Crystal & Symmetry & System & Theory & Remark & Result & measured \\
\hline
NaBaHfBiO$_6$ & #216 & -0.75% uniaxial strain parallel to [110] & r2SCAN meta-GGA & doubtful & electron band mass 0.36 m_e & - \\
InBN2 & P-4m2 & +1.5% uniaxial strain along [110], other dimensions held & DFT (PBE) & - & computed smallest direct gap 0.622 eV & - \\
vanadium tantalum niobium nitride VTaNb$_2$N$_4$ & #156 & - & PET-MAD-S 1.6 (machine-learned potential) & without LO-TO splitting & top zone-centre optical mode 716 cm^-1 & - \\
defect chalcopyrite CdIn2Te4 & I-4 & - & DFT (PBE) & - & computed smallest direct gap 0.851 eV & smallest direct gap = 1.25 eV \\
titanium oxide TiO$_2$ & #180 & - & DFT (PBE) & - & V/N 20.2 Å3/atom & TiO2 (P42/mnm): volume = 10.41 Å³/atom (diffraction) \\
intermetallic Ru$_5$CuAl$_6$ & #65 & - & DFT (PBEsol) & - & first-shell Al bond distance (max.) 3.116 Å & - \\
Sr$_3$SSe$_2$ & #187 & constrained to the Ca$_3$SSe$_2$ lattice & DFT-LDA & - & computed band gap 1.80 eV & - \\
Cd$_2$SeTe & #187 & at 3 GPa & r2SCAN meta-GGA & - & computed band gap 0.00 eV & - \\
GeSiO$_4$ & #4 & uniaxial strain ∥ [001]: +1.6%, transverse dimensions constant & DFT (PBEsol) & - & electron band mass 0.57 m_e & - \\
Ba2FeVO6 & Pmm2 & -1.6% uniaxial strain along [100] & DFT-LDA & - & electronic DOS in a window of about ±0.2 eV centered on the Fermi energy 0.258 states/eV per atom; electron spin polarization in an energy window around E$_F$ -42.52 %; largest on-site spin moment 3.167 μB & - \\
intermetallic Ag$_2$Pb & #225 & constrained to the Mg$_2$Pb lattice & r2SCAN+D3(BJ) & - & electronic DOS in a window of about ±0.2 eV centered on the Fermi energy 0.423 states/eV per atom; mean carrier speed at the Fermi energy 9.806 10⁵ m/s & - \\
WMoSe$_2$Te$_2$ & #187 & biaxial ε$_∥$ = -0.75%, (0001) plane & DFT-LDA & - & computed band gap 0.47 eV & - \\
PbFe2TiO6 & R3 & - & SevenNet-l3i5 (machine-learned potential) & - & second-order elastic constant C$_{44}$ 36.02 GPa; Voigt-Reuss-Hill Poisson ratio ν$_{VRH}$ 0.343; v$_L$ (polycrystal) 5.521 km/s; shear sound speed (polycrystalline) 2.698 km/s; θ$_D$ from elastic constants 394.2 K & - \\
strontium gallium niobium oxide Sr$_3$GaNbO$_7$ & #107 & - & SevenNet-l3i5 (machine-learned potential) & - & V/N 14.2 Å3/atom & - \\
CdHgZnTe3 & P3m1 & - & DFT (PBEsol) & - & V/N 32.1 Å3/atom & - \\
ruthenium silicide RuSi & #194 & initial structure: wurtzite & DFT (PBE) & - & formation energy -0.03 eV per atom & RuSi (phase not stated): formation enthalpy = -84.5 kJ/mol (298 K) \\